compound & symmetry & case & functional & remark & magnetization M [μB per atom] & measured \\
\hline
HfZrMoCo & P4mm & - & MS-B86bl & - & 0.1 & - \\
VReS3Se & P3m1 & lattice fixed to that of WReS3Se & LDA & - & 0.0 & - \\
HfNb2MoO6 & R3 & - & r2SCAN & doubtful: two programs disagree under PBEsol & 0.2 & - \\
MnHg3Se4 & P-42m & - & r2SCAN & - & 0.0 & - \\
Mn5CoPt2 & I4/mmm & - & MGGAC & - & 2.6 & - \\
EuFeCoP2 & I-4m2 & - & optB88-vdW+U & - & 1.4 & - \\
YCrF6 & R-3 & -3% biaxial strain in the (0001) plane & PBE0 & - & 0.4 & - \\
V4Se4BrCl3 & Cm & - & rVV10 & - & 0.7 & - \\
La2GaFeO6 & R-3 & - & optB86b-vdW & not the ground state & 0.5 & - \\
SrFe2O6 & P-31m & lattice fixed to that of SrRu2O6 & r2SCAN & - & 0.7 & - \\
NiPt & R-3m & +2.25% biaxial (10-10) strain at constant perpendicular cell length & PBEsol & - & 0.5 & unstrained Ni0.5Pt0.5 (alloy, Fm-3m): saturation moment per atom 0.22 μB (average moment per atom) \\
HfRuCoZn & F-43m & lattice fixed to that of HfRuCoAl & PBEsol & - & 0.0 & - \\
PtTiTe3S & P3m1 & - & LDA & - & 0.0 & - \\
KTiF2Cl2 & P4/mmm & - & r2SCAN+rVV10 & - & 0.2 & - \\
ZrNb2ReS8 & P3m1 & - & HSE06+D3(BJ) & - & 0.1 & - \\
MoRuIrO6 & P3m1 & - & mBEEF & - & 0.2 & - \\